Calculated properties

Within PET-OMat-S (machine-learned potential), V2PdNiSi2 (space group R3m) is found to have a K0 of 141 GPa.
ScVAs2 (space group R-3m) was studied in PET-OMat-S (machine-learned potential), where its K0 equals 91 GPa.
Within PBEsol, fluorite-type Al2Cu is found to have a K0 of 103 GPa. In the lab, Al2Cu (I4/mcm) shows a bulk modulus of 117 GPa (powder, equation of state fit).
Within SevenNet-0 (machine-learned potential), La5YO9 (space group R3) is found to have a K0 of 111 GPa.